According to r2SCAN meta-GGA, SrCa3Ir2Au2In8 [Cm] has an electronic density of states near the Fermi level (within about 0.4 eV) of 0.429 states/eV per atom and an E_mix (ref. Sr2IrAuIn4 and Ca2IrAuIn4, both Amm2) of -0.315 meV atom⁻¹. According to SG4, the (11-20) facet of SrLaCu2As2 [#164] (t_film = 8.3 Å) (remark: doubtful: it includes the strain energy of another functional's geometry) has a surface energy of 1.16 J/m2. According to DFT (PBEsol), a neutral Ti_Ga center in MgTiGa2 [#123] (32-atom supercell, referenced to the pure elements) has an E_form of 0.92 eV. At the r2SCAN meta-GGA level, a neutral Ca_La center in CaLa2Zn [#71] (36-atom supercell, referenced to the pure elements) shows an E_form of 0.31 eV. According to r2SCAN+SOC, a neutral S vacancy (site 4 of 6) in PbCd5S6 [Pm] (24-atom cell, from the pure elements) (remark: doubtful: it includes the strain energy of another functional's geometry) has an E_form of 3.10 eV. At the DFT-LDA level, SnPt3S8 [#10] shows a calculated energy gap of 1.08 eV. At the HSE06 hybrid DFT level, a Na_Zr center (12-fold site) in Zr5Te4 [#87] (substitution level 1/15) (remark: doubtful: it includes the strain energy of another functional's geometry) shows a substitution energy E_sub of 1.77 eV. At the r2SCAN+SOC level, YAlSi [#189] shows a mean atomic volume of 19.5 Å3/atom. In the lab, YAlSi (Cmcm) shows a volume of 19.57 Å³/atom (diffraction). At the DFT (PBEsol) level, a Cu_Ir center (next to 2 In and 10 Ir) in Ir8In [#139] (substitution level 1/24) shows a substitution energy E_sub of 0.09 eV. According to r2SCAN meta-GGA, an As_Se center in GdCuOSe [#129] (substitution level 1/8) (remark: doubtful) has a cell spin magnetic moment of 56.33 Bohr magnetons and a largest local spin magnetic moment μ_spin of 6.913 Bohr magnetons. According to DFT (PBEsol), a neutral V_Cr center in CrPt6Sb [#123] (calculated in a cell of 32 atoms) has an electronic density of states near the Fermi level (within about 0.4 eV) of 0.896 states/eV per atom, a spin polarization around the Fermi energy of 40.60 %, a cell spin magnetic moment of 9.483 Bohr magnetons and a largest local spin magnetic moment μ_spin of 2.846 Bohr magnetons. At the DFT-LDA level, the (10-10) surface of 4H-SiC [P63mc] (5.3 Å film, hydrogen-capped) shows an electron affinity χ of 1.87 eV. At the HISS+SOC level, the (100) surface of CaAg3In [I4mm] (8.2 Å film) shows a calculated energy gap of 0.00 eV. At the PET-OMAD-S (machine-learned potential) level, a neutral Pt vacancy in YPt2Cu2 [I4/mmm] (25-atom cell, from the pure elements) shows an E_form of 1.59 eV. At the DFT (PBEsol) level, a neutral N_i center in Rh2CuGe [#225] (32-atom supercell, referenced to the pure elements) shows an E_form of 2.94 eV. At the r2SCAN+SOC level, a neutral V_Zr center (15-fold site) in Zr3PtN [#63] (calculated in a cell of 30 atoms) shows an electronic density of states near the Fermi level (within about 0.4 eV) of 0.592 states/eV per atom. According to DFT (PBEsol), the (10-10) facet of Rb2MnHgCl6 [#148] (t_film = 8.4 Å) (remark: not the ground state) has a largest local spin magnetic moment μ_spin of 4.268 Bohr magnetons. At the DFT (PBEsol) level, the (11-20) facet of RbMoTeO6 [#149] (t_film = 10.7 Å) shows a valence band maximum below the vacuum level of 7.32 eV. At the HSE06 hybrid DFT level, a C_O center in Ba2ScIrO6 [#225] (substitution level 1/18) shows an electronic density of states near the Fermi level (within about 0.4 eV) of 0.022 states/eV per atom, a spin polarization around the Fermi energy of -83.41 %, a cell spin magnetic moment of 4 Bohr magnetons and a largest local spin magnetic moment μ_spin of 1.000 Bohr magnetons. According to HSEsol, Zr3AlCN [P-3m1] has an electronic density of states near the Fermi level (within about 0.4 eV) of 0.305 states/eV per atom. According to DFT (PBEsol), VMo2 [#139] has a mean atomic volume of 14.5 Å3/atom. At the PET-OMAD-S (machine-learned potential) level, an Au_Pd center in La5PdCu2 [#69] (substitution level 1/4) shows a substitution energy E_sub of -0.09 eV. According to PBEsol+SOC, SrEuAu2Zn4Ge2 [#38] has a magnetic moment of 0.68 μB per atom. At the HSE06 hybrid DFT level, an Ag_Ta center in Ta2AlC MAX phase [#194] (substitution level 1/16) shows a substitution energy E_sub of 3.57 eV. According to HISS, the (001) facet of cubic NaO3Cl (t_film = 9.9 Å) has a calculated energy gap of 7.75 eV. At the HISS+SOC level, Fr2SnI4 [#139] shows a calculated min. direct gap of 1.244 eV and a reciprocal of the direction-averaged inverse hole effective mass of 0.145 m0. At the HSE06 hybrid DFT level, Ti substituting for Ta (site 3 of 3) in Ta5Mo3 [C2/m] (1 in 15) shows an electronic density of states near the Fermi level (within about 0.4 eV) of 0.665 states/eV per atom. At the r2SCAN meta-GGA level, CaCdPH [#186] shows an effective mass of electrons of 0.47 m0. At the DFT (PBEsol) level, the (0001) facet of WPt3 [#194] (t_film = 9.2 Å) shows an electronic density of states near the Fermi level (within about 0.2 eV) of 0.547 states/eV per atom. According to DFT (PBEsol), a (110)-oriented film of MgSbSe2Br (slab thickness of about 11 Å, indexed in the ordered cell, Br atoms nearest the surface replaced with Cl) has an average distance from each atom to its closest neighbor of 2.566 Å, a geometric thickness (center to center of the outermost atoms) of 10.59 Å and a distance from a substituted site to the nearest host atom in the film of 2.344 Å. At the r2SCAN meta-GGA level, the (010) facet of Mg7Zn2Al2 [#12] (t_film = 8.2 Å) shows an average distance from each atom to its closest neighbor of 2.743 Å, a geometric slab thickness excluding atomic radii of 6.926 Å and a smallest interatomic separation of 2.668 Å. According to r2SCAN+SOC, a neutral V_I center in Mo3S3I [#148] (28-atom supercell, referenced to the pure elements) (remark: doubtful: it includes the strain energy of another functional's geometry) has an E_form of 2.72 eV.